Simulation summary

Compound	Space group	Case	Functional	Remark	Result	experiment
anti-Ruddlesden–Popper Ca$_4$Bi$_2$O	-	antimony substituting for bismuth, 1 in 10	r²SCAN+D3(BJ)	-	calculated widest DOS gap near the Fermi level E$_F$ 1.163 eV; calculated gap between the highest occupied and lowest unoccupied levels 1.163 eV	-
CuF$_3$ (copper fluoride)	-	oxygen substituting for fluorine in a sheet, 1 in 24	HISS	-	calculated widest DOS gap near the Fermi level E$_F$ 4.076 eV; calculated gap between the highest occupied and lowest unoccupied levels 4.076 eV; total spin magnetic moment of the cell 17 μB; maximum local spin moment 1.354 μB	-
MgCd2Zn3S6	Cm	-	DD-r²SCANH	-	calculated widest DOS gap near the Fermi level E$_F$ 3.584 eV; calculated gap between the highest occupied and lowest unoccupied levels 3.584 eV	-
BeZn$_4$S$_5$ (beryllium zinc sulfide)	I$\bar{4}$m2	-	r2SCAN	-	calculated widest DOS gap near the Fermi level E$_F$ 3.099 eV; calculated gap between the highest occupied and lowest unoccupied levels 3.099 eV	-
CdSiPAs	Cc	thallium substituting for cadmium, 1 in 8	r2SCAN	-	calculated widest DOS gap near the Fermi level E$_F$ 0.854 eV; calculated gap between the highest occupied and lowest unoccupied levels 0.000 eV	-
ordered In$_{0.5}$Al$_{0.5}$P	Cm	germanium substituting for phosphorus (site 1 of 6), 1 in 18	HSE06	-	calculated widest DOS gap near the Fermi level E$_F$ 1.502 eV; calculated gap between the highest occupied and lowest unoccupied levels 0.000 eV	In0.5Al0.5P (zincblende random alloy, F-43m): smallest direct gap 2.6 eV (film, low-temperature optical absorption)
Al$_3$PAs$_2$	I$\bar{4}$m2	zinc substituting for aluminum (next to 2 As and 2 P), 1 in 15	HSE06	-	calculated widest DOS gap near the Fermi level E$_F$ 1.997 eV; calculated gap between the highest occupied and lowest unoccupied levels 0.000 eV	-
wolframite-type MgWO4	P2/c	Ag substituting for W, 1 in 4	optB86b-vdW	-	calculated widest DOS gap near the Fermi level E$_F$ 1.962 eV; calculated gap between the highest occupied and lowest unoccupied levels 0.000 eV	MgWO4 (P2/c): optical gap 4.17 eV (at an unstated temperature, by ultraviolet–visible spectroscopy, on a sample made by solid-state reaction)
orthorhombic CuGeO$_3$	Pmma	cadmium substituting for germanium, 1 in 6	revPBE0	not the ground state; doubtful	calculated widest DOS gap near the Fermi level E$_F$ 2.628 eV	undoped CuGeO3 (Pmma): optical gap 3.5 eV (roughly, at an unstated temperature, from the absorption edge)
YZn$_3$N$_3$ (yttrium zinc nitride)	P6$_3$/mmc	phosphorus substituting for nitrogen (6-fold site), 1 in 18	HSE06	-	calculated widest DOS gap near the Fermi level E$_F$ 1.708 eV; calculated gap between the highest occupied and lowest unoccupied levels 1.708 eV	-
CaI$_2$ (calcium iodide)	R$\bar{3}$m	-	B1WC	-	calculated widest DOS gap near the Fermi level E$_F$ 4.548 eV; calculated gap between the highest occupied and lowest unoccupied levels 4.548 eV	CaI2 (P-3m1): band gap 6.0 eV
MgZn$_7$S$_5$Se$_3$	Cm	-	ωB97X	-	calculated widest DOS gap near the Fermi level E$_F$ 7.465 eV; calculated gap between the highest occupied and lowest unoccupied levels 7.465 eV	-
ordered In$_{0.125}$Al$_{0.875}$P	Cm	-	PBE0	-	calculated widest DOS gap near the Fermi level E$_F$ 2.423 eV; calculated gap between the highest occupied and lowest unoccupied levels 2.423 eV	-
barytocalcite BaC2CaO6	-	-	DD-r²SCANH	-	calculated widest DOS gap near the Fermi level E$_F$ 8.988 eV; calculated gap between the highest occupied and lowest unoccupied levels 8.988 eV	-
ordered In$_{0.625}$Ga$_{0.375}$Se	Pm	neutral selenium vacancy (site 8 of 8), 32-atom cell	HSE06+D3(BJ)	-	calculated widest DOS gap near the Fermi level E$_F$ 0.910 eV; calculated gap between the highest occupied and lowest unoccupied levels 0.910 eV	-
PdSiS$_3$	C2/m	-	TPSS	-	calculated widest DOS gap near the Fermi level E$_F$ 1.212 eV; calculated gap between the highest occupied and lowest unoccupied levels 1.212 eV	-